DFT results

* Hf2N (P4_2/mnm, #136), +0.75% biaxial strain in the (001) plane: DFT-PBEsol volume 15.2 Å³ per atom
* VHfTa2Si2 (Amm2, #38), at 6 GPa: PET-OMat-S (machine-learned potential) volume 15.8 Å³ per atom
* LaB6 (Pm-3m, #221): CHGNet 0.3.0 (machine-learned potential) volume 10.3 Å³ per atom [observed: volume 10.26 Å³/atom (diffraction)]
* orthorhombic VSO5: PBE+U volume 12.4 Å³ per atom [observed: volume 11.70 Å³/atom (292 K, diffraction)]
* InGaAs2 (Cm, #8), Cm order with 56% unlike pairs: DFT-PBEsol volume 25.4 Å³ per atom
* Sn5Ge2Si3 (R3m, #160): PET-MAD-S 1.6 (machine-learned potential) volume 28.0 Å³ per atom
* MoRu2Al (Fm-3m), at 3 GPa: revPBE volume 14.3 Å³ per atom
* InGa2AlO6 (R3): DFT-PBEsol volume 10.2 Å³ per atom
* GeSb2S4 (R3m, #160), -1% uniaxial strain along [0001]: rVV10 volume 24.1 Å³ per atom
* Ga2PSb (P-4m2, #115): PBE+D3 volume 24.8 Å³ per atom
* wurtzite ZnTe, started as wurtzite: DFT-PBEsol volume 28.0 Å³ per atom [observed: volume 27.59 Å³/atom (diffraction)]
* Mg2SSe (P3m1): DFT-PBE volume 24.9 Å³ per atom
* CuGaS2 (P3m1), -4.5% biaxial strain in the (0001) plane: PET-MAD-S 1.6 (machine-learned potential) volume 17.7 Å³ per atom [observed: unstrained CuGaS2 (I-42d): volume 18.72 Å³/atom (diffraction)]
* CoPt2Ni (Pmmm, #47), +1.5% biaxial strain in the (100) plane: DFT-PBEsol volume 13.1 Å³ per atom
* PbZrO3 (I4/mcm, #140): DFT-PBE volume 14.4 Å³ per atom [observed: PbZrO3 (Pbam): volume 14.27 Å³/atom (100 K, diffraction)]
* Nd7Ni5In6Ge3 (P-6, #174): DFT-PBE volume 22.4 Å³ per atom